Computed values

compound	symmetry	system	experiment	method	remark	result
Be2HgSeTe2	Imm2	-	-	PET-MAD-S 1.6+D3(BJ) (machine-learned potential)	-	formation energy per atom -0.40 eV atom⁻¹
rutile TiO2	P42/mnm	+1% uniaxial strain along [001]	unstrained TiO2 (P42/mnm): highest zone-centre phonon = 828 cm⁻¹ (300 K, polarised Raman)	DFT-PBEsol	without LO-TO splitting	highest phonon wavenumber at q = 0 (without LO–TO splitting) 793 cm^-1
AlGaAsSb	R3m	+1% axial strain in the [0001] direction	-	PET-OMAD-S (machine-learned potential)	-	strain energy 0.772 meV per atom; uniaxial tensile stress (negative in compression) 0.965 GPa
SnSi4C5	R3m	+3% uniaxial strain along [11-20], other dimensions held	-	DFT (LDA)	-	directional harmonic mean hole mass ⟨1/mh*⟩⁻¹ 0.611 m0; strain energy 13.29 meV per atom; uniaxial tensile stress (negative in compression) 12.46 GPa
InZn5Eu2	Cmcm	-	-	PBE+U	-	cell volume per atom 22.7 Å^3/atom
3C-SiC	F-43m	-	smallest direct gap = 6.0 eV (3C, 298 K)	GW (G0W0 from PBE)	-	calculated smallest direct gap 5.566 eV
Fe2BiLaO6	R3	-	-	CHGNet 0.3.0 (machine-learned potential)	-	elastic stiffness c44 40.94 GPa; Poisson's ratio (Voigt–Reuss–Hill average) 0.303; speed of sound (longitudinal, polycrystalline) 4.458 km s⁻¹; transverse wave speed cT in a polycrystalline solid 2.371 km s⁻¹; elastic-constant Debye temperature TD 338.1 K
Li4AgCuSb2	R3m	-	-	PBEsol+D3(BJ)	-	calculated VBM–CBM gap 0.37 eV